DFT results

PET-OMAD-S (machine-learned potential) predicts that ZrHf4N5 (I4/m) has a volume of 11 Å³ per atom.

r2SCAN+rVV10 predicts that B2 AlCo has a volume of 11 Å³ per atom.

DFT-LDA gives FeTe2 (P63/mmc) a volume of 23 Å³ per atom. In experiments on FeTe2 (Pnnm), the volume is 21.44 Å³/atom (diffraction).

DFT (PBEsol) gives WRu3O8 (P2/m) (+3% biaxial strain in the (001) plane) a volume of 11 Å³ per atom.

AM05 gives CuSc (Cmcm) a volume of 17 Å³ per atom. Experiment gives CuSc (Pm-3m) a volume of 17.26 Å³/atom (diffraction).

DFT (PBE) gives PdCo3Fe4 (P4/mmm) a volume of 12 Å³ per atom.

PET-OMat-S+D3(BJ) (machine-learned potential) predicts that HfBa4O6 (R-3c) has a volume of 18 Å³ per atom.

DFT (PBE) gives ZrCu (Cm) (+1% biaxial strain in the (100) plane) a volume of 18 Å³ per atom.

DFT-LDA gives L21 Ni2MnGe a volume of 11 Å³ per atom.

r2SCAN meta-GGA gives Zn3Cd2MgO6 (Cm) (+3.6% biaxial strain in the (100) plane) a volume of 14 Å³ per atom.

rVV10 gives Ge2Ga2Te5 (P-3m1) a volume of 29 Å³ per atom.

SevenNet-0 (machine-learned potential) gives Zr2NbN3 (P-6) a volume of 13 Å³ per atom.

DFT (PBE) gives GaInAs2 (P3m1) (-3% biaxial strain in the (10-10) plane) a volume of 26 Å³ per atom.

r2SCAN meta-GGA gives RuMnCoSi (F-43m) a volume of 12 Å³ per atom.

DFT-LDA predicts that ZnCdSSe (P3m1) (at 1 GPa) has a volume of 22 Å³ per atom.

PET-OMat-S (machine-learned potential) predicts that BiBaO2Cl (Cmcm) (-1% biaxial strain in the (001) plane) has a volume of 23 Å³ per atom.

PET-MAD-S 1.6 (machine-learned potential) predicts that Mo5Ta3 (Pmmm) has a volume of 16 Å³ per atom.

MACE-MPA-0 (machine-learned potential) predicts that Pd4GeTi (P-6m2) (at 9 GPa) has a volume of 15 Å³ per atom.

MACE-MPA-0 (machine-learned potential) gives Sn2Ag3Co3 (R3m) a volume of 18 Å³ per atom.

PBE+D3(BJ) predicts that GaInS2 (P-6m2) has a volume of 24 Å³ per atom.

CHGNet 0.3.0+D3(BJ) (machine-learned potential) predicts that Ga2PSb (P-4m2) (remark: doubtful: it relaxed to a cell whose proportions differ from the given one's by over 8%) has a volume of 24 Å³ per atom.

DFT (PBEsol) predicts that Zn2SSe (P3m1) has a volume of 21 Å³ per atom.

PBE+D3 gives wurtzite GaAs (P63mc) a volume of 24 Å³ per atom. In the lab, GaAs (F-43m) shows a volume of 22.59 Å³/atom (diffraction).

r2SCAN meta-GGA predicts that Al2LuScO6 (P21/c) (at 6 GPa) has a volume of 11 Å³ per atom.

DFT (PBE) predicts that ferberite (FeWO4) (P2/c) (-0.8% uniaxial strain along [001]) has a volume of 11 Å³ per atom. Experiment gives unstrained FeWO4 (P2/c) a volume of 11.25 Å³/atom (diffraction).

DFT (PBE) gives Ag6AlSb (Pmm2) (+1% uniaxial strain along [010]) a volume of 19 Å³ per atom.

PET-OMAD-S (machine-learned potential) predicts that ZnGeAs2 (R3m) has a volume of 23 Å³ per atom. Measurements on ZnGeAs2 (I-42d) find a volume of 22.40 Å³/atom (diffraction).

PBE+U predicts that double perovskite RuNiGd2O6 has a volume of 12 Å³ per atom.

r2SCAN meta-GGA gives 4H-ZnS (started as P63mc (form 1)) a volume of 20 Å³ per atom. Experimentally, ZnS (P63mc) has a volume of 19.81 Å³/atom (4-layer polytype, diffraction).

WC predicts that Sn2Au7Rb4 (R-3m) (+0.75% biaxial strain in the (11-20) plane) has a volume of 30 Å³ per atom. In experiments on unstrained Sn2Au7Rb4 (R-3m), the volume is 29.88 Å³/atom (diffraction).

PET-OMAD-S+D3(BJ) (machine-learned potential) predicts that WS2 (P63/mmc) (+0.8% biaxial strain in the (0001) plane) has a volume of 17 Å³ per atom. As measured, unstrained WS2 (P63/mmc) has a volume of 17.68 Å³/atom (diffraction).

PET-MAD-S 1.6 (machine-learned potential) gives SnZn2GeO6 (C2/m) (-1% uniaxial strain along [001]) a volume of 11 Å³ per atom.